Simulation summary

| Formula | Space group | Case | Method | Theoretical direct band gap [eV] | measured |
|---|---|---|---|---|---|
| AlF3 | Pm-3m, no. 221 | biaxially strained by +1.5% in the (111) plane, cell otherwise fixed | PBEsol | 8.080 | unstrained AlF3 (R-3c): band gap 11.0 eV (approximate value) |
| cubic AlLaO3 | Pm-3m, no. 221 | ε_biax = +0.8% in the (001) plane | PBEsol | 3.412 | unstrained AlLaO3 (perovskite, R-3c): band gap 5.6 eV |
| CdSSeZn | P3m1, no. 156 | ε_biax = +2.4% in the (0001) plane | GW (G0W0 from PBEsol) | 1.836 | Cd0.5Zn0.5S0.5Se0.5 (wurtzite, P63mc): band gap 2.43 eV (film, 300 K, optical transmission) |
| AlGa2InP4 | Cm, no. 8 | - | PBE0@PBE | 2.453 | - |
| Al3InP4 | P-43m | on the lattice of Al3InAs4 | HSE06 | 2.250 | - |
| anatase (O2Ti) | - | anatase polymorph as input | GW (G0W0 from PBE) | 3.943 | smallest direct gap 3.98 eV (anatase, experiment quoted from earlier work) |
| Ce2ZrO6 | P-3m1 | - | BLYP+U | 1.927 | - |
| Al2GaN3 | P3m1, no. 156 | sheared by +4.5% between the [11-20] and [1-100] axes | GW (G0W0 from LDA) | 4.251 | Al2GaN3 (alloy, P63mc): band gap 4.87 eV (film, optical transmittance and reflectance) |